According to PBE0@PBE, wurtzite cadmium selenide [P6_3mc] has a calculated band gap of 2.18 eV. Measurements on it find a band gap of 1.73 eV (wurtzite).

According to GW (G0W0@PBE), ordered Ge0.25Si0.75 [P-4m2] has a calculated band gap of 0.80 eV.

At the PBE+D3(BJ) level, cristobalite-type boron phosphate shows a calculated band gap of 7.53 eV.

At the r²SCAN level, MgGeN2 [P3m1] (-3% biaxial strain in the (0001) plane) shows a calculated band gap of 0.89 eV. As measured, MgGeN2 (Pna21) has a band gap of 4.28 eV (film, optical transmittance).

According to DFT-LDA, Al3Cu [Pm-3m] has a calculated band gap of 0.00 eV.

According to HSE06@PBE, gallium nitride (+1.6% biaxial strain in (11-20), no Poisson relaxation) has a calculated band gap of 2.86 eV. Measurements on unstrained GaN (P63mc) find a band gap of 3.4 eV (bulk).

At the GW (G0W0@PBE) level, rutile SnO2 [P42/mnm] (-3% biaxial strain in the (001) plane, other dimensions held) shows a calculated band gap of 3.18 eV. Experiment gives unstrained SnO2 (P42/mnm) a band gap of 3.6 eV (300 K, optical).

At the PW91 level, antifluorite magnesium silicide (+3% strain along the [001] axis, no transverse cell relaxation) shows a calculated band gap of 0.19 eV. Measurements on unstrained Mg2Si (antifluorite, Fm-3m) find a band gap of 0.77 eV (0 K).